First-principles data

Q: What does MACE-MPA-0 (machine-learned potential) give for RuCoIrSi6 (I4mm)?
A: The bulk modulus K is 171 GPa.

Experiment gives NiI2 (R-3m) an ordered moment of 1.6 μB (for Ni, at 4.2 K).
Q: What does WC give for CdCl2-type NiI2 (R-3m) (remark: not the ground state)?
A: The maximum site-projected spin moment is 1.247 μB.

Task: estimate the PBE result for Ga2ScB3As6 (P3m1).
Answer: volume per atom 19.0 Å³ per atom

Q: What does PBE give for HfRhGe (P-62m) (-1% uniaxial strain along [0001])?
A: The volume per atom is 16.6 Å³ per atom.

Task: estimate the PBEsol result for ordered Hf0.25Ti0.25Zr0.5O2 (#111) (+3% [001] uniaxial strain).
Answer: volume per atom 10.9 Å³ per atom

Task: estimate the HSE06@PBE result for ordered Zn0.5Hg0.5I2 (#115) (-2.4% [100] uniaxial strain).
Answer: theoretical band-gap energy 2.46 eV

Task: estimate the PBEsol result for Al3InP4 (P-43m) (+1% biaxial strain in the (001) plane).
Answer: harmonic mean of the directional hole effective masses 0.351 mₑ, energy difference ΔE with respect to the unstrained lattice 1.478 meV per atom and average of the two in-plane principal stresses (tension taken as positive) 1.108 GPa

Task: estimate the r2SCAN result for Co2NiSi6 (#139) (+2% [100] uniaxial strain).
Answer: density of electronic states g(E) within roughly 0.2 eV on either side of the Fermi level 0.223 states/eV per atom, energy difference ΔE with respect to the unstrained lattice 3.814 meV per atom and σ (uniaxial, tension positive) 4.793 GPa

Task: estimate the r2SCAN result for Na2BaNI (#123).
Answer: volume per atom 26.9 Å³ per atom

Task: estimate the PET-OMat-S (machine-learned potential) result for PdNiSi2 (Pmn21).
Answer: volume per atom 13.6 Å³ per atom

Task: estimate the HSE06 result for ordered Ge0.5Si0.5O2 (#46) (3 GPa).
Answer: theoretical band-gap energy 6.20 eV

Q: What does PBE+D3(BJ) give for ordered In0.25Ga0.75S (#156)?
A: The conduction-band effective mass is 0.18 mₑ.

Task: estimate the PBEsol result for aluminium nitride (biaxially strained by +0.75% in the (0001) plane).
Answer: strain perpendicular to the (0001) plane -0.456 %

Task: estimate the r2SCAN result for Sn3Ge2Si (#8) (-3.6% [100] uniaxial strain).
Answer: volume per atom 27.5 Å³ per atom

Task: estimate the PBEsol result for ReZn (Pm-3m).
Answer: density of electronic states g(E) within roughly 0.2 eV on either side of the Fermi level 0.821 states/eV per atom and Fermi velocity averaged over the Fermi surface 5.776 10⁵ m/s

Q: What does PBE give for Cs2PbSnBr6 (#123) (biaxially strained by +2.4% in the (110) plane)?
A: The strain perpendicular to the (110) plane is -2.181 %.

Q: What does PBE give for cubic strontium hafnium oxide?
A: The bulk modulus K is 164 GPa.

In the lab, Ge (4-layer polytype, P63/mmc) at ambient pressure shows a highest zone-centre phonon of 299 cm⁻¹ (powder, Raman).
Q: What does PET-MAD-S 1.6 (machine-learned potential) give for 2H-germanium (1.5 GPa) (remark: without LO-TO splitting)?
A: The ω_max(Γ) is 298 1/cm.

Q: What does PET-OMat-S (machine-learned potential) give for Hf3RuN2 (#9)?
A: The bulk modulus K is 189 GPa.

Measurements on unstrained ZnS (4H, P63mc) find a band gap of 3.85 eV.
Task: estimate the HSE06@PBE result for 4H-zinc monosulfide (#186) (biaxially strained by +3.6% in the (0001) plane).
Answer: theoretical band-gap energy 2.80 eV

Task: estimate the mBJ result for MnB2ZrO6 (#148).
Answer: net magnetic moment μ 0.50 Bohr magnetons per atom

Task: estimate the PBEsol result for rock-salt sodium hydride (biaxially strained by -0.5% in the (001) plane).
Answer: theoretical lowest direct band-gap energy E_dir 4.527 eV

Task: estimate the PBE result for ordered Cs0.5Rb0.5Fe2As2 (#65).
Answer: lattice constant a 5.310 Å, unit cell dimension b 15.27 Å, c-axis lattice parameter 5.310 Å, crystal density 5.720 g cm⁻³ and average nearest-neighbor distance 2.592 Å

When Al4C3 (R-3m) is measured, the highest zone-centre phonon is 864 cm⁻¹ (the highest of six Raman-active modes, at room temperature, by Raman spectroscopy, on a powder).
Task: estimate the PBE result for rhombohedral tetraaluminium tricarbide (+3.6% (11-20) biaxial strain, out-of-plane dimension fixed) (remark: without LO-TO splitting).
Answer: ω_max(Γ) 753 1/cm